{"compound": "Au2AgSn", "space_group": "P-6m2", "system": "+1.6% biaxial strain in the (0001) plane", "method": "BLYP", "density of states within about 0.2 eV of the Fermi level [states/eV per atom]": 0.506, "mean Fermi velocity [10⁵ m/s]": 7.127, "energy relative to the unstrained cell [meV/atom]": 1.625, "mean in-plane stress, positive in tension [GPa]": 0.798}
{"compound": "CsCl-type TlBr", "space_group": "Pm-3m", "method": "optB88-vdW", "remark": "without LO-TO splitting", "highest zone-center phonon frequency [cm-1]": 49, "lab value": "zone-centre TO phonon 43 cm⁻¹ (infrared reflectivity oscillator fit)"}
{"compound": "cubic La2O3", "space_group": "Ia-3", "system": "+2.4% biaxial strain parallel to (111), zero out-of-plane strain", "method": "r2SCAN+D3(BJ)", "energy relative to the unstrained cell [meV/atom]": 17.03, "mean in-plane stress, positive in tension [GPa]": 5.876}
{"compound": "zinc-blende ZnS", "system": "under biaxial strain of -1.2% in the (001) plane", "method": "LDA", "hole mass (harmonic mean over directions) [m_e]": 0.350, "energy relative to the unstrained cell [meV/atom]": 1.700, "mean in-plane stress, positive in tension [GPa]": -1.258, "lab value": "unstrained ZnS (zincblende, F-43m): hole mass 0.59 m_e (300 K)"}
{"compound": "Mo2W2S3Se5", "space_group": "P3m1", "system": "under biaxial strain of +1.5% in the (0001) plane", "method": "HSE06@PBE", "computed band gap [eV]": 1.06}
{"compound": "Sn3SiGe4", "space_group": "P-43m", "system": "under biaxial strain of -0.8% in the (001) plane", "method": "PET-MAD-S 1.6 (machine-learned potential)", "energy relative to the unstrained cell [meV/atom]": 0.943, "mean in-plane stress, positive in tension [GPa]": -0.695}
{"compound": "Ba2TiSnO6", "space_group": "Fm-3m", "method": "SevenNet-0 (machine-learned potential)", "volume [Å³/atom]": 13.9}
{"compound": "MnFeCo3Pd3", "space_group": "Pmmm", "system": "on the lattice of MnFeCo3Ni3", "method": "LDA", "remark": "doubtful", "density of states within about 0.2 eV of the Fermi level [states/eV per atom]": 1.441, "spin polarisation near the Fermi level [%]": 10.04, "largest spin moment on one atom [μB]": 2.304}
{"compound": "InBSb2", "space_group": "R3m", "method": "MACE-MPA-0 (machine-learned potential)", "elastic constant C44 [GPa]": 19.14, "Poisson's ratio (Hill average)": 0.336, "Vickers hardness (empirical estimate) [GPa]": 2.170, "longitudinal speed of sound in a polycrystal [km/s]": 3.152, "transverse speed of sound in a polycrystal [km/s]": 1.567, "elastic Debye temperature [K]": 176.3}
{"compound": "CoSb6Te2", "space_group": "P-62m", "system": "in the unit cell of CoAs6Te2", "method": "PBE", "remark": "doubtful", "density of states at the Fermi level [states/eV per atom]": 0.747}
{"compound": "TiZr3O8", "space_group": "I-42m", "method": "r²SCAN", "volume [Å³/atom]": 11.1}
{"compound": "Co3Ru", "space_group": "R-3m", "system": "under biaxial strain of -2% in the (0001) plane", "method": "PBE", "density of states within about 0.2 eV of the Fermi level [states/eV per atom]": 1.304, "mean Fermi velocity [10⁵ m/s]": 3.145, "spin polarisation near the Fermi level [%]": -33.70, "largest spin moment on one atom [μB]": 1.660}
{"compound": "SnZrPb2O6", "space_group": "P4/mmm", "method": "PBE", "mean electron effective mass [m_e]": 0.28}
{"compound": "HfS2", "system": "sheet", "method": "PBEsol", "ionization energy [eV]": 6.29}
{"compound": "Hf2Nb3CN4", "space_group": "Immm", "method": "PBEsol", "computed band gap [eV]": 0.00}
{"compound": "Cr2CdS4 thiospinel", "method": "LDA", "largest spin moment on one atom [μB]": 2.824, "lab value": "ordered moment 3 μB (normal cubic spinel, single crystal, for Cr, 2 K, SQUID magnetometry)"}
{"compound": "MoSeO4", "space_group": "P2/m", "system": "under an applied pressure of 7.5 GPa", "method": "MS2", "density of states within about 0.4 eV of the Fermi level [states/eV per atom]": 0.262, "largest spin moment on one atom [μB]": 1.278}
{"compound": "GaAuMn6C2", "space_group": "P4/mmm", "system": "under biaxial strain of +0.5% in the (100) plane", "method": "r²SCAN", "computed band gap [eV]": 0.00}
{"compound": "Zr2PbBaO6", "space_group": "Pm", "method": "revTPSS", "mean electron effective mass [m_e]": 0.68}
{"compound": "beta-SiBr4", "method": "r2SCAN+D3(BJ)", "hole mass (harmonic mean over directions) [m_e]": 2.548}
{"compound": "AlSc3O6", "space_group": "R3", "method": "SevenNet-0 (machine-learned potential)", "bulk modulus [GPa]": 181}
{"compound": "CrWTaN3", "space_group": "P-6", "method": "PBEsol", "volume [Å³/atom]": 10.3}
{"compound": "ScBa2BiO6", "space_group": "P4/mmm", "method": "PBEsol", "volume [Å³/atom]": 14.9}
{"compound": "SnPbO2", "system": "nanosheet, isotropic in-plane strain of +3.2%", "method": "SevenNet-l3i5 (machine-learned potential)", "energy relative to the unstrained cell [meV/atom]": 13.13, "mean in-plane stress, positive in tension [N/m]": 1.578}
{"compound": "GaTlTe2", "space_group": "R-3m", "method": "PET-OMat-S (machine-learned potential)", "volume [Å³/atom]": 30.4, "lab value": "GaTlTe2 (I4/mcm): volume 30.48 Å³/atom (diffraction)"}
{"compound": "MoWSe3Te", "system": "nanosheet", "method": "r²SCAN", "mean electron effective mass [m_e]": 0.48}
{"compound": "V2WNb", "space_group": "Fm-3m", "method": "PBEsol", "bulk modulus [GPa]": 225}
{"compound": "PdCo5Ge2Si", "space_group": "Amm2", "system": "under an applied pressure of 3 GPa", "method": "PBEsol", "computed band gap [eV]": 0.00}
{"compound": "Ti2SrBaO6", "space_group": "P4/mmm", "system": "uniaxial [100] strain of +2.4%", "method": "PET-OMAD-S (machine-learned potential)", "volume [Å³/atom]": 12.3}
{"compound": "NbScBa2O6", "space_group": "P4/mmm", "system": "-3% biaxial strain parallel to (001), zero out-of-plane strain", "method": "PBEsol", "mean distance to the nearest neighbour [Å]": 2.126, "shortest distance from Ba to its first shell of neighbours [Å]": 2.750, "longest distance from Ba to its first shell of neighbours [Å]": 2.983}
{"compound": "ZrSrO3", "space_group": "R3m", "method": "PBEsol", "density [g/cm³]": 5.312, "mean distance to the nearest neighbour [Å]": 2.162, "lattice constant a [Å]": 5.835, "lattice constant c [Å]": 7.215, "mean distance from the Zr site to its 6 nearest neighbours [Å]": 2.074, "lab value": "ZrSrO3 (Pnma): density 5.48 g/cm³"}
{"compound": "NiRuSi4", "space_group": "R-3m", "method": "PET-OMat-S (machine-learned potential)", "shear modulus (Hill average) [GPa]": 31.95, "Young's modulus (Hill average) [GPa]": 89.50, "elastic constant C11 [GPa]": 185.3, "elastic constant C12 [GPa]": 132.1, "elastic constant C13 [GPa]": 123.9, "elastic constant C33 [GPa]": 226.4}